DFT results

PET-OMAD-S (machine-learned potential) run on MoSe2, two-dimensional (2D) nanosheet, isotropic in-plane strain of -3% finished: wavenumber of the lowest-lying optical phonon at the Brillouin zone centre (negative if imaginary) = 165.4 cm-1
RPBE run on ZnCu2Ni in P4/mmm, biaxially strained by -1% in the (001) plane finished: volume = 12.3 A^3/atom; vs expt.: unstrained ZnCu2Ni (P4/mmm): volume = 12.01 Å³/atom (diffraction)
PET-MAD-S 1.6+D3(BJ) (machine-learned potential) run on trigonal Te in P3121 finished: GH = 9.67 GPa, Young's modulus (Voigt–Reuss–Hill average) = 25.34 GPa, C11 = 29.17 GPa, C12 = 11.72 GPa, C13 = 21.70 GPa, C33 = 48.37 GPa; vs expt.: shear modulus = 15.5 GPa (trigonal, polycrystal, 293 K), Young's modulus = 41.2 GPa (291 K), C11 = 32.6 GPa (at room temperature, on a single crystal), C12 = 8.45 GPa (single crystal), C13 = 25.7 GPa (single crystal), C33 = 71.7 GPa (single crystal)
PBE run on GePb3C3Sn in Pm, biaxially strained by -1% in the (100) plane finished: D(E) averaged from about 0.2 eV below to about 0.2 eV above EF = 0.202 states/eV per atom, elastic strain energy = 1.969 meV atom⁻¹, ⟨σ∥⟩ (tension positive) = -1.439 GPa
r2SCAN run on MnLi2N2 in P-3m1, ε_[1-100] = +0.75%, uniaxial finished: mean ε_trans = -0.204 %
PBEsol run on AgK5Se3 in P-62m, biaxially strained by -1.5% in the (0001) plane (remark: without LO-TO splitting) finished: ω_max(Γ) = 185 cm-1
PBEsol run on Pb3Ba in Pm-3m, using the CaPb3 cell parameters (remark: doubtful) finished: D(E) averaged from about 0.2 eV below to about 0.2 eV above EF = 0.236 states/eV per atom, average electron speed at the Fermi level = 5.302 10⁵ m/s
LDA run on galena (PbS) in Fm-3m finished: polycrystalline longitudinal elastic wave velocity vl = 3.740 km s⁻¹, polycrystalline transverse sound velocity = 2.088 km s⁻¹, θD^el = 237.2 K; vs expt.: longitudinal speed of sound = 3450 m/s (300 K, ultrasonic pulse-echo), transverse speed of sound = 1910 m/s (NaCl type), Debye temperature = 227 K (200 K, calorimetric)
PBE run on AgCsF3 perovskite in I4/mcm finished: a = 6.583 Å, cell length c = 8.748 Å, ρ = 5.218 g/cm^3, average nearest-neighbor distance = 2.331 Å, shortest Cs–neighbor distance in the first coordination shell = 3.203 Å, longest Cs–X distance (X = first-shell neighbor) = 3.291 Å; vs expt.: a = 6.489, c = 8.52 Å (powder, X-ray diffraction)
PBEsol run on Cu2ClI in P3m1 finished: CBM effective mass = 0.19 m₀
SevenNet-l3i5 (machine-learned potential) run on SnFe2V in I4/mmm, biaxially strained by +1.5% in the (100) plane finished: volume = 13.5 A^3/atom; vs expt.: unstrained SnFe2V (Fm-3m): volume = 13.23 Å³/atom (diffraction)
PBEsol run on Sc2Ti2O7 in C2/m, -0.75% biaxial strain in the (010) plane finished: harmonic mean of the directional hole effective masses = 1.285 m₀, elastic strain energy = 1.143 meV atom⁻¹, ⟨σ∥⟩ (tension positive) = -1.619 GPa
r2SCAN run on PbZrBa2O6 in P4/mmm, biaxially strained by +1% in the (110) plane finished: calculated E_gap = 1.42 eV
PET-OMat-S (machine-learned potential) run on Zr3Ta3Sb2 in Pmm2 finished: bulk elastic modulus = 126 GPa
optB88-vdW run on ScInN2 in P4/mmm, -0.75% uniaxial strain along [001] finished: elastic strain energy = 0.473 meV atom⁻¹, longitudinal stress in uniaxial tension (+) or compression (−) = -1.645 GPa
WC run on CdMgSe2 in I-42d finished: calculated minimum direct energy gap = 1.456 eV